Simulation summary

HSE06, with r2SCAN's spin-orbit correction gives InGa3N4 (indium gallium nitride) (Pmn21) a theoretical cell absorber Eg of 2.35 eV. Experimentally, InGa3N4 (alloy, P63mc) has a band gap of 2.55 eV (film, 105 nm, 295 K, optical transmission).
r2SCAN predicts that Sc2TiMn3Si3 (scandium titanium manganese silicide) (Amm2) has an E_form of -0.6 eV atom⁻¹.
r2SCAN+rVV10 gives CuFeKrNiS4 (C2/m) a maximum local magnetic moment of 3.31 μ_B, a volume magnetization μ0M of 0.00 T, a magnitude of the spin polarization at the Fermi level of 0.00 % and an energy by which FM order is favored over the best competing order of -83 meV per magnetic atom.
PBEsol+DMFT at 600 K, paramagnetic predicts that B6Co4O13 (I-43m) (double counting: following, bands: pbesol, kelvin: 600) has a PM-phase electronic gap within DMFT of 4.8 eV, a largest long-lived local moment along one axis in paramagnetic DMFT of 2.86 μ_B and a largest equal-time local moment ⟨m_z²⟩^(1/2) from dynamical mean-field theory (DMFT) of 2.89 μ_B.
r2SCAN predicts that BaAcGe3 (barium actinium germanide) (I-42d) has a theoretical VBM–CBM gap of 0.0 eV.
PBEsol+DMFT at 600 K with a fixed double counting predicts that Li4SrLa3V6O18 (P4/mmm) (double counting: fixed, bands: pbesol, kelvin: 600) has a proportion of states on the magnetic ions at the poorer edge of the DMFT band gap, defined as 0 if the gap is absent or set by a broad band of 0.00 %.
r2SCAN+rVV10 predicts that intermetallic VCu2Bi (Pm) has a maximum local magnetic moment of 1.89 μ_B, a volume magnetization μ0M of 0.01 T and a magnitude of the spin polarization at the Fermi level of 3 %.
r2SCAN predicts that Ca3O2 (calcium oxide) (P21/m) has a volume per atom of 19 Å3/atom.
r2SCAN+rVV10 predicts that BiLiPo2 (R-3m) has an E_form of -0.4 eV atom⁻¹.
r2SCAN+rVV10 predicts that B4ClIO8Pr2 (P1) has a bulk modulus B of 57 GPa.
r2SCAN+rVV10 gives CaPb2SnTe4 (calcium lead tin telluride) (P4/mmm) a volume per atom of 33 Å3/atom.
r2SCAN+U gives CoLiMgMn2O8Zn (Pmn21) a maximum local magnetic moment of 2.61 μ_B, a volume magnetization μ0M of 0.00 T and an energy by which FM order is favored over the best competing order of -2 meV per magnetic atom.
r2SCAN+rVV10 predicts that CuC5 (Cmcm) has a volume per atom of 10 Å3/atom.
r2SCAN with spin-orbit coupling predicts that intermetallic Rb2AuBi (Cmcm) has a VB-edge spin splitting Δv from r2SCAN of 0.000 meV, a r2SCAN k-linear spin-splitting coefficient at the VBM of 0.00 eV Å, a Rashba character of the spin texture around the valence band maximum in r²SCAN of 0.00 %, a r²SCAN spin-splitting energy ΔE at the CBM of 0.000 meV and a linear-in-k spin-splitting parameter of the conduction band edge from r²SCAN of 0.00 eV Å.
r2SCAN predicts that the (110) surface of TaNb7Mn16Sn8 (I4mm) has a surface energy per unit area of 1.4 J/m2.
r2SCAN+U predicts that Mn3O9Sb2Sr (P63/mcm) has a magnetic moment of 0.0 Bohr magnetons per atom.
r2SCAN+rVV10 predicts that Mo2Se5 (molybdenum selenide) (R-3m) has a magnetic moment of 0.0 Bohr magnetons per atom.
r2SCAN predicts that CuCrZrS4 (copper chromium zirconium sulfide) (P4122) has a magnetic moment of 0.0 Bohr magnetons per atom.
r2SCAN predicts that intermetallic Pd8Pb (I4/mmm) has a magnetic moment of 0.0 Bohr magnetons per atom.
r2SCAN gives intermetallic Rh5BeAl4 (P4/mmm) a density of 8.27 g cm⁻³, a formation energy with respect to competing phases of 3 meV per atom, an E_coh of 5.62 eV atom⁻¹ and an electronic density of states at the Fermi level N(EF) of 0.17 per eV per atom.
r2SCAN+DMFT at 600 K with a fixed double counting gives KBaCu2Ti2S6 (Amm2) (double counting: fixed, bands: r2scan, kelvin: 600) a proportion of states on the magnetic ions at the poorer edge of the DMFT band gap, defined as 0 if the gap is absent or set by a broad band of 0.00 %.
r2SCAN gives B2BaF8(3 1 1) surface (Fddd) a surface energy per unit area of 0.2 J/m2.
r2SCAN+rVV10 gives Cu2SnO5 (Cmcm) a maximum local magnetic moment of 0.91 μ_B, a volume magnetization μ0M of 0.00 T and an energy by which FM order is favored over the best competing order of -87 meV per magnetic atom.
r2SCAN+DMFT at 600 K with a fixed double counting, paramagnetic gives MnCoP (manganese cobalt phosphide) (Pnma) (double counting: fixed, bands: r2scan, kelvin: 600) a DMFT gap in the paramagnetic phase of 0.0 eV, a long-time local moment from DMFT of 2.43 μ_B and an instantaneous local moment (DFT+DMFT) of 2.91 μ_B.